{"formula": "TeO3", "sg": "R-3c", "case": "-1.2% biaxial strain in the (0001) plane", "xc": "r²SCAN", "remark": "doubtful: two programs disagree under PBEsol", "calculated Eg [eV]": 1.98, "observed": "unstrained TeO3 (VF3-type rhombohedral (phase I, beta-TeO3), R-3c): band gap 3.25 eV (powder)"}
{"formula": "GaAlSrB₂O₇", "sg": "R3", "case": "(0001)-plane biaxial strain: -1.5%", "xc": "HSE06", "calculated Eg [eV]": 6.12}